First-principles data

the (11-20) RbIrTe2 surface [R-3m] (8.2 Å film) was studied in HSE06, where its ionization potential equals 3.64 eV.

Within r²SCAN+SOC, the (110) NbWMo surface [I4mm] (11.2 Å film) is found to have a work function of 4.53 eV.

YMoN3 [Cmcm] was studied in r²SCAN+rVV10, where its computed widest gap near the Fermi level equals 0.924 eV and its computed gap between filled and empty levels equals 0.924 eV.

A substitutional Ti impurity at the Nb site (Ti_Nb) (site 2 of 2) in NbRh [Pmma] (1 in 12) was studied in SCAN+rVV10 (remark: doubtful: the cells may differ in a second way, such as a distortion that only some of them made, so their differences needn't come from the stated change), where its density of states within about 0.4 eV of the Fermi level equals 0.651 states/eV per atom.

Ti2V4W3 [P-3m1] was studied in GGA-PBEsol, where its density of states within about 0.2 eV of the Fermi level equals 1.407 states/eV per atom, its shear modulus (Hill average) equals 63.73 GPa, its Young's modulus (Hill average) equals 174.0 GPa, its elastic constant C11 equals 299.7 GPa, its elastic constant C12 equals 172.6 GPa and its elastic constant C13 equals 178.7 GPa.

BaSr3Zr2S4Te4 [Amm2] was studied in r²SCAN (remark: doubtful: the cell and its end members may not have kept one structure), where its energy of mixing from Ba2ZrS2Te2 and Sr2ZrS2Te2 in the I4/mmm structure equals 2.861 meV/atom.

the (010) Ga5PAs2Sb2 surface [Cm] (4.1 Å film) was studied in HISS, where its ionization potential equals 5.81 eV.

Within HSE06, Fe3S [I-4] is found to have a net magnetic moment of 2.09 μB per atom.

Cd6SSe3Te2 [Cm] was studied in HSE06, where its computed widest gap near the Fermi level equals 1.400 eV and its computed gap between filled and empty levels equals 1.400 eV.

The (001) surface of LaTiO3 [C2/m] (11.7 Å film) was studied in HISS+SOC, where its computed smallest direct gap equals 0.296 eV. In experiments on bulk LaTiO3 (Pnma), the band gap is 0.2 eV (300 K, optical conductivity).

Within GGA-PBEsol, a (10-10) film of Ta2Nb (about 12 Å thick ({211} on the underlying cubic axes), with V for the outermost Ta) is found to have a net magnetic moment of 0.39 μB per atom.

Within HSE06, the (11-20) HfNb2WN4 surface [P-6m2] (5.9 Å film) is found to have a density of states within about 0.2 eV of the Fermi level of 0.380 states/eV per atom.